Computed values

Q: What does BEEF-vdW give for a (100) slab of orthorhombic Cd2OSe (No. 36) (t_film = 9.3 Å)?
A: The electron affinity is 4.9 eV.

Task: estimate the revPBE0 result for InAl7N8 (Cm).
Answer: computed widest gap near the Fermi level 5.319 eV and computed gap between filled and empty levels 5.319 eV

Task: estimate the r²SCAN result for a (110) slab of cubic MnCoPtAl (No. 216) (t_film = 4.2 Å) (remark: doubtful).
Answer: spin polarisation near the Fermi level -16.80 %

Q: What does MS-B86bl give for a gallium-for-zinc substitution in cubic CuZnAs (No. 216) (site fraction 1/8) (remark: doubtful: it includes the strain energy of another functional's geometry)?
A: The substitution energy is 0.1 eV.

Task: estimate the HSE result for monoclinic TiMoSeTe3 (No. 12).
Answer: density of states within about 0.4 eV of the Fermi level 0.366 states/eV per atom

Task: estimate the PET-OMat-S (machine-learned potential) result for monoclinic Cu2HgSiS3Se (No. 8).
Answer: formation energy -0.4 eV per atom

Q: What does DFT-LDA give for orthorhombic Y4AlS3 (No. 65)?
A: The density of states within about 0.4 eV of the Fermi level is 0.380 states/eV per atom.

Q: What does WC give for a (010) slab of monoclinic BaAgBiSe3 (No. 11) (t_film = 6.4 Å) (remark: doubtful: it includes the strain energy of another functional's geometry)?
A: The surface energy is 0.6 J/m².

Task: estimate the vdW-DF3-opt2 result for monoclinic Al5NAs4 (No. 8).
Answer: computed smallest direct gap 0.575 eV

Q: What does r2SCAN+D3(BJ) give for the neutral yttrium vacancy in orthorhombic YSc4AlN6 (No. 25) (cell size N_atoms = 48) (remark: doubtful: the moment doesn't fit the electron count, so bands are partly filled on this k-mesh)?
A: The net spin moment of the cell is 1.499 μB and the largest spin moment on one atom is 0.362 μB.

Task: estimate the PET-MAD-S 1.6 (machine-learned potential) result for the neutral lithium vacancy in rhombohedral LiYPo2 (No. 166) (supercell size: 28 atoms, reference: pure elements).
Answer: formation energy 1.4 eV

Q: What does r²SCAN give for orthorhombic YAuSi (No. 62) (remark: doubtful: it includes the strain energy of another functional's geometry)?
A: The formation energy is -0.9 eV per atom.

Task: estimate the rVV10 result for a (0001) slab of Ba2NiF6 (thickness ≈ 9 Å, indices referred to the ordered cell).
Answer: magnetic moment 0.2 μB per atom

Task: estimate the PBEsol+D3 result for tetragonal silver aluminate (No. 122).
Answer: volume 12 Å³ per atom
In the lab, AgAlO2 (P63/mmc) shows a volume of 11.09 Å³/atom (diffraction).

Q: What does GGA-PBEsol give for a (11-20) slab of trigonal NiAuSnBi (No. 156) (t_film = 8.4 Å)?
A: The work function is 4.5 eV.

Q: What does HSEsol give for the (100) surface of CsCNSe (Pnma) (8.1 Å film)?
A: The computed band gap is 4.6 eV.

Task: estimate the PBE0 result for monoclinic Cd4S3Se (No. 8).
Answer: median energy of the optical transitions 7.287 eV

Task: estimate the r2SCAN+SOC result for a mercury-for-palladium substitution in A15 Ti3Pd (site fraction 1/8).
Answer: density of states within about 0.4 eV of the Fermi level 1.208 states/eV per atom

Task: estimate the r²SCAN result for neutral antisite gallium on the manganese sublattice (11-fold site) in rhombohedral Mn3Ga4 (No. 166) (28-atom cell, Ga-rich growth conditions) (remark: doubtful).
Answer: formation energy 0.6 eV

Task: estimate the optB86b-vdW result for neutral carbon at an interstitial site in cubic In3Sn (No. 221) (cell size N_atoms = 32) (remark: doubtful).
Answer: density of states within about 0.4 eV of the Fermi level 0.487 states/eV per atom

Q: What does SCAN give for trigonal Hf3Zr2WSi6C12 (No. 157)?
A: The reflectance at 589 nm is 28.93 %, the refractive index at 589 nm is 3.058, the extinction coefficient at 589 nm is 0.862, the refractive index at 193 nm is 2.632 and the extinction coefficient at 193 nm is 2.232.

Q: What does PET-OMat-S (machine-learned potential) give for tetragonal Ta2Pt2AlIn (No. 115)?
A: The elastic Debye temperature is 286.4 K.

Task: estimate the GGA-PBEsol result for a mercury-for-gallium substitution in cubic Ba2RuIrGa6 (No. 225) (site fraction 1/24).
Answer: density of states within about 0.4 eV of the Fermi level 0.397 states/eV per atom

Q: What does GGA-PBEsol give for the neutral magnesium vacancy (site 2 of 2) in rhombohedral Mg2CdTeO6 (No. 146) (supercell size: 40 atoms, reference: pure elements)?
A: The formation energy is 8.8 eV.

Q: What does MACE-MPA-0 (machine-learned potential) give for cubic Ti4Mn4Co4Sn3Ge (No. 215)?
A: The bulk modulus is 144 GPa.

Task: estimate the DFT-LDA result for a (100) slab of tetragonal CaCo2SiP (No. 107) (t_film = 7.6 Å) (remark: doubtful: it includes the strain energy of another functional's geometry).
Answer: surface energy 2.0 J/m²

Q: What does r²SCAN give for Nb substituting for Sc (next to 2 Hf, 9 Sc and 1 Zr) in Sc8Hf2Zr (P-1) (1 in 24)?
A: The substitution energy is 0.3 eV.

Q: What does r²SCAN give for a (11-20) slab of trigonal Ta2NbWC2 (No. 156) (t_film = 9.3 Å)?
A: The density of states within about 0.2 eV of the Fermi level is 0.605 states/eV per atom.

Task: estimate the r2SCAN+SOC result for a silicon-for-carbon substitution in cubic La6In2CO (No. 225) (site fraction 1/4).
Answer: density of states within about 0.4 eV of the Fermi level 0.527 states/eV per atom

Q: What does r²SCAN give for the neutral palladium vacancy (site 4 of 5) in tetragonal RhPd12Ag3 (No. 123) (cell size N_atoms = 32)?
A: The mean outward shift of the defect site's first shell of neighbours is -0.040 Å and the largest shift of a host atom is 0.105 Å.

Task: estimate the HSE result for a boron-for-carbon substitution (next to 3 Hf, 2 Nb and 1 Ta) in triclinic Hf3Ta2NbC6 (No. 2) (site fraction 1/12).
Answer: density of states within about 0.4 eV of the Fermi level 0.217 states/eV per atom

Q: What does HSE give for a zirconium-for-scandium substitution (site 3 of 3) in monoclinic Sc3InAl3N7 (No. 8) (site fraction 1/9) (remark: doubtful: it includes the strain energy of another functional's geometry)?
A: The substitution energy is 1.6 eV.